First-principles data

crystal; space group; case; functional; result; experimental value
tetragonal LuScCu2O2Se2; P4mm; uniaxially strained by -4.5% along [110]; DFT-r2SCAN; CBM effective mass 1.06 m0; -
monoclinic Ba2LaBiO6; C2/m; -; DFT-r2SCAN; ΔH_f -2.6 eV/atom; -
rhombohedral RbAuF6; R-3; -; WC; theoretical bandgap 2.4 eV; -
orthorhombic AuAsS; Pca2_1; (001) biaxial strain, ε = +3%; HSE06+D3; theoretical bandgap 1.0 eV; -
tetragonal ScPt5As; P4/mmm; -; rMS-RPBEl; electronic DOS in a window of about ±0.2 eV centered on the Fermi energy 0.230 states/eV per atom; -
InGaAl5N7; R3m; -; DFT-PBEsol; static ε_r 10; -
rhombohedral Ru3Rh2Co2; R-3m; -; DFT-PBEsol; atomic volume 13 A^3/atom; -
monoclinic Mg2ZnHgSSe3; Pm; -; DFT-PBEsol; atomic volume 25 A^3/atom; -
Hf4InC2As; P-6m2; -; DFT-PBEsol; atomic volume 16 A^3/atom; -
triclinic KPH; P1; uniaxially strained by +3% along [100]; DFT-PBEsol; "maximum distance from K to its first-shell neighbors 2.737 Å; average Poisson strain -0.288 %"; -
tetragonal SrCuSeF; P4/nmm; (001) biaxial strain, ε = +0.75%; HLE17; median energy of optical transitions 6.354 eV; -
cubic VF3Cl; Pm-3m; -; DFT-PBEsol; atomic volume 12 A^3/atom; -
FrAgSnCl2F4; C2; +0.8% biaxial strain in the (001) plane; DFT-r2SCAN; "energy difference ΔE with respect to the unstrained lattice 0.288 meV/atom; mean biaxial stress (tension positive) 0.230 GPa"; -
Ba3CaHf2O8; P-3m1; -; DFT (LDA); CBM effective mass 0.41 m0; -
cubic Rb2AgTlF6; Fm-3m; -; DFT-r2SCAN; atomic volume 18 A^3/atom; -
trigonal AlInSi2S6; P312; -; MACE-MPA-0+D3(BJ) (machine-learned potential); "elastic constant C44 4.79 GPa; Voigt-Reuss-Hill Poisson ratio ν_VRH 0.256"; -
triclinic C9H8BrNS; P-1; -; rVV10; atomic volume 11 A^3/atom; -
Re3Se2Te4; P-6m2; -; HISS; net magnetic moment μ 0.2 Bohr magnetons per atom; -
MgCu2-type PuNi2; -; -; optPBE-vdW; net magnetic moment μ 1.7 Bohr magnetons per atom; -
antiperovskite Ca3SnO; Pm-3m; -; mBEEF; atomic volume 23 A^3/atom; volume 22.59 Å³/atom (diffraction)
monoclinic Cr5Te6Se2; C2/m; -; DFT-PBEsol; "mass per unit volume 6.561 g/cc; mean nearest-neighbour distance 2.572 Å; lattice constant a 11.92 Å; unit-cell edge length b 7.628 Å; lattice constant c 8.760 Å; angle between the a and c axes of the conventional cell 131.2 deg"; -
KNbO3; Pm-3m; +1% uniaxial strain along [001], other dimensions held; DFT-HSE06; "mean nearest-neighbour distance 2.159 Å; shortest O–X distance (X in the first shell) 1.990 Å; maximum distance from O to its first-shell neighbors 2.010 Å"; -
cubic ScAgCu4; F-43m; -; PET-OMat-S (machine-learned potential); ΔH_f -0.2 eV/atom; -
monoclinic Mg3Bi2S2Cl8; C2/m; -; SevenNet-l3i5+D3(BJ) (machine-learned potential); "polycrystalline shear modulus in the Voigt-Reuss-Hill approximation 10.57 GPa; Young's modulus (Voigt–Reuss–Hill average) 28.46 GPa; Voigt-Reuss-Hill Poisson ratio ν_VRH 0.346; speed of sound (longitudinal, polycrystalline) 3.450 km/s; transverse acoustic velocity v_T in polycrystalline form 1.672 km/s; Debye temperature from elastic constants 192.5 K"; -